Computed values

With DFT-r2SCAN, we obtain for cubic AlNaRb2Cl6 in Fm-3m, cubic a computed lowest direct band-gap energy E_dir of 5.046 eV. Calculations on rhombohedral Zn3Ba2 in R-3m, rhombohedral with DFT-HSE06 yield a D(E) averaged from about 0.2 eV below to about 0.2 eV above E_F of 0.974 states/eV per atom. Calculations on tetragonal HgCaF4 in P4/mmm, tetragonal with DFT-r2SCAN yield a VRH shear modulus G of 30.58 GPa, a Young's modulus (Voigt–Reuss–Hill average) of 83.10 GPa, a largest normal-mode wavenumber at the simulation cell's Brillouin-zone center of 390.5 1/cm, a mixing enthalpy with respect to Fm-3m CaF2 and Fm-3m HgF2 of 1.340 meV/atom, a ν (Hill average) of 0.359 and a v_L (polycrystal) of 4.702 km s⁻¹. With DFT-r2SCAN, we obtain for rhombohedral HfBi2CaO6 in R3, rhombohedral (biaxially strained by -2.4% in the (0001) plane) an energy difference ΔE with respect to the unstrained lattice of 12.12 meV/atom and a ⟨σ_∥⟩ (tension positive) of -5.572 GPa. With mBEEF, we obtain for BeCd3SeTe3 in Amm2 a volume of 30 Å³/atom. Calculations on cubic InZnAgLi in F-43m, cubic with r²SCAN+SOC yield a D(E) averaged from about 0.2 eV below to about 0.2 eV above E_F of 0.241 states/eV per atom and a Fermi velocity averaged over the Fermi surface of 12.93 10⁵ m/s. As measured, unstrained W (Pm-3n) has a volume of 16.42 Å³/atom (diffraction). With mBEEF, we obtain for A15 W (biaxially strained by -1.5% in the (001) plane) a volume of 15 Å³/atom. With r²SCAN+D3(BJ), we obtain for rhombohedral Sc2S2Se in R-3m, rhombohedral a volume of 22 Å³/atom. With DFT-PBEsol, we obtain for tetragonal NaBO2 in I-42d, tetragonal (remark: without LO-TO splitting) a top zone-centre optical mode of 961 1/cm. In experiments on unstrained ZnSnO3 (R-3), the optical gap is 3.7 eV (at an unstated temperature, by optical absorption). With DFT-HSE06, we obtain for ilmenite-type ZnSnO3 in R-3 (+3% biaxial strain in the (0001) plane) a computed E_g of 2.9 eV. With PET-MAD-S 1.6 (machine-learned potential), we obtain for rhombohedral ordered K0.2Na0.8F in R-3m, rhombohedral a VRH shear modulus G of 29.28 GPa, a Young's modulus (Voigt–Reuss–Hill average) of 72.83 GPa, an elastic modulus C11 of 82.35 GPa, an elastic modulus C12 of 25.80 GPa, an elastic modulus C13 of 32.51 GPa and an elastic modulus C33 of 79.70 GPa. With rev-vdW-DF2, we obtain for Cr2Ni5Pt in I4/mmm (remark: doubtful) a net magnetic moment μ of 0.5 Bohr magnetons per atom.